{"compound": "monoclinic ordered Mg0.2Cd0.2Zn0.6O", "space_group": "No. 8", "system": "neutral missing zinc atom (site 2 of 3), periodic cell with 30 atoms", "method": "SCAN", "total magnetization of the cell [μ_B]": 2, "highest spin magnetic moment among all atomic sites [μ_B]": 0.281}
{"compound": "tetragonal Hf-Pt-Pd compound Hf2Pt3Pd (110) surface", "space_group": "No. 99", "system": "7.2 Å thick film", "method": "r2SCAN", "avg. NN distance rNN [Å]": 2.713, "film thickness (nucleus to nucleus) [Å]": 4.733, "shortest interatomic distance [Å]": 2.684}
{"compound": "monoclinic Ti5CuSb2 (titanium copper antimonide)", "space_group": "No. 15", "system": "substitutional iron impurity at the copper site, 1 in every 4 substituted", "method": "HSE06", "DOS within ~0.4 eV of EF [states/eV per atom]": 0.691}
{"compound": "tetragonal KAuSeS", "space_group": "No. 87", "method": "DD-PBE0", "calculated band gap [eV]": 1.94}
{"compound": "tetragonal Hf3Si2 (hafnium silicide)", "space_group": "No. 127", "method": "r2SCAN", "a-axis lattice constant [Å]": 7.002, "length of lattice vector c [Å]": 3.659, "measured": "a = 6.982 Å (powder, Debye-Scherrer X-ray diffraction)"}
{"compound": "triclinic Ba3LaO4 (barium lanthanum oxide)", "space_group": "No. 2", "system": "substitutional sulfur impurity at the oxygen site (next to 4 Ba and 2 La), 1 in every 16 substituted", "method": "r2SCAN", "DOS within ~0.4 eV of EF [states/eV per atom]": 0.243}
{"compound": "monoclinic Ti3V2C5 (titanium vanadium carbide)", "space_group": "No. 12", "system": "(010) face, 4.2 Å thick film", "method": "PBEsol", "vacuum work function [eV]": 3.88}
{"compound": "Hf2ZrTaS8", "space_group": "C2/m", "method": "r²SCAN+D3(BJ)-ATM", "average volume per atom [Å^3/atom]": 21.8}
{"compound": "tetragonal InAl2As2Sb", "space_group": "No. 119", "method": "SevenNet-l3i5 (machine-learned potential)", "bulk modulus B0 [GPa]": 55}
{"compound": "Y2Sb4O8BrCl", "space_group": "I4/mmm", "method": "PBEsol", "Debye temperature from elastic constants [K]": 373.1}
{"compound": "trigonal SnPbGeBr6", "space_group": "No. 149", "method": "r²SCAN+rVV10", "bulk modulus B0 [GPa]": 17}
{"compound": "tetragonal Sr2CrTaO6 (strontium chromium tantalum oxide)", "space_group": "No. 87", "system": "substitutional indium impurity at the strontium site, 1 in every 8 substituted", "method": "r2SCAN", "remark": "not the ground state; doubtful", "total magnetization of the cell [μ_B]": 11}
{"compound": "tetragonal Nb-In compound Nb2In5 (100) surface", "space_group": "No. 127", "system": "5.0 Å thick film", "method": "HSE12s+SOC", "DOS within ~0.2 eV of EF [states/eV per atom]": 0.569}
{"compound": "monoclinic Nb3B4 (niobium boride)", "space_group": "No. 12", "system": "substitutional tantalum impurity at the niobium site (7-fold site), 1 in every 15 substituted", "method": "PBEsol", "ΔE_sub [eV]": -0.02}
{"compound": "monoclinic Ba2BiNbO6 (barium bismuth niobium oxide)", "space_group": "No. 12", "system": "(010) face, 9.0 Å thick film", "method": "r2SCAN", "E_vac − E_CBM [eV]": 3.39}
{"compound": "monoclinic TiVSn2S8 (titanium vanadium tin sulfide)", "space_group": "No. 12", "system": "neutral native tin interstitial, periodic cell with 24 atoms", "method": "PBEsol", "DOS within ~0.4 eV of EF [states/eV per atom]": 0.389, "electron spin polarization in an energy window around EF [%]": 26.10, "total magnetization of the cell [μ_B]": 3.028, "highest spin magnetic moment among all atomic sites [μ_B]": 1.066}
{"compound": "Ta9Co2S6", "space_group": "P-62m", "system": "Ni substituting for Co, 1 in 4", "method": "PBEsol", "DOS within ~0.4 eV of EF [states/eV per atom]": 0.504}
{"compound": "monoclinic ordered In0.5Ga0.5As0.75Sb0.25 (010) surface", "space_group": "No. 8", "system": "8.4 Å thick film", "method": "PBEsol", "E_vac − E_CBM [eV]": 3.94}
{"compound": "monoclinic LaYTl2S4 (lanthanum yttrium thallium sulfide)", "space_group": "No. 10", "system": "substitutional arsenic impurity at the sulfur site (next to 2 La, 3 Tl and 1 Y), 1 in every 16 substituted", "method": "r2SCAN", "a-axis lattice constant [Å]": 7.220, "cell parameter along the b axis [Å]": 4.158, "length of lattice vector c [Å]": 7.816, "mean distance between the dopant and its 6 nearest neighbours [Å]": 3.029, "volumetric strain based on volume per atom [%]": 0.255}
{"compound": "wurtzite AlN", "system": "substitutional vanadium impurity at the aluminum site, 1 in every 36 substituted", "method": "HSE06", "remark": "doubtful", "calculated widest gap in the density of states around EF [eV]": 3.504, "measured": "undoped AlN (adamantine, P63mc): band gap = 6.2 eV (300 K)"}
{"compound": "orthorhombic Ti-W compound Ti3W (001) surface", "space_group": "No. 63", "system": "8.8 Å thick film", "method": "WC", "remark": "doubtful: it includes the strain energy of another functional's geometry", "surface energy per unit area [J m-2]": 2.26}
{"compound": "monoclinic ordered In2S1.5Se1.5 (100) surface", "space_group": "No. 5", "system": "9.8 Å thick film", "method": "HSEsol", "remark": "doubtful: it includes the strain energy of another functional's geometry", "surface energy per unit area [J m-2]": 0.35}
{"compound": "orthorhombic MgCoAs (magnesium cobalt arsenide)", "space_group": "No. 62", "method": "r2SCAN", "E_f [eV per atom]": -0.35}
{"compound": "trigonal HfZrCS", "space_group": "No. 164", "method": "rev-vdW-DF2", "DOS within ~0.4 eV of EF [states/eV per atom]": 0.220}
{"compound": "orthorhombic IrRh2CoO8 (iridium rhodium cobalt oxide)", "space_group": "No. 65", "system": "neutral missing rhodium atom, periodic cell with 24 atoms", "method": "r2SCAN", "remark": "doubtful", "total magnetization of the cell [μ_B]": 4.086}
{"compound": "RbAlPH", "space_group": "P63mc", "system": "(11-20) surface, 7.9 Å film", "method": "r2SCAN", "calculated minimum direct energy gap [eV]": 2.076}
{"compound": "tetragonal Hf3Zr2CN4", "space_group": "No. 107", "system": "substitutional silicon impurity at the carbon site, 1 in every 5 substituted", "method": "PBEsol", "DOS within ~0.4 eV of EF [states/eV per atom]": 0.277}
{"compound": "trigonal ordered Hf0.5Zr0.25Ti0.25N", "space_group": "No. 156", "system": "substitutional oxygen impurity at the nitrogen site (next to 6 Hf), 1 in every 16 substituted", "method": "TM", "DOS within ~0.4 eV of EF [states/eV per atom]": 0.302}
{"compound": "zircon-type ScVO4", "system": "substitutional rhenium impurity at the scandium site, 1 in every 6 substituted", "method": "r2SCAN", "remark": "doubtful: differences from other cells or methods may come from unequal k-meshes, smearings or other settings", "highest spin magnetic moment among all atomic sites [μ_B]": 1.348}
{"compound": "BaMg2Ag4Zn", "space_group": "R-3m", "method": "r2SCAN", "E_f [eV per atom]": -0.13}
{"compound": "monoclinic ScBi2S4Cl (010) surface", "space_group": "No. 12", "system": "9.8 Å thick film", "method": "HISS", "calculated band gap [eV]": 2.06}
{"compound": "cubic Sr-Y-Ir compound SrYIr4", "space_group": "No. 216", "system": "neutral antisite yttrium on the iridium sublattice, periodic cell with 24 atoms", "method": "r2SCAN", "mean radial displacement of the defect's first coordination shell (positive outward) [Å]": 0.079, "maximum change in position of a host atom [Å]": 0.157}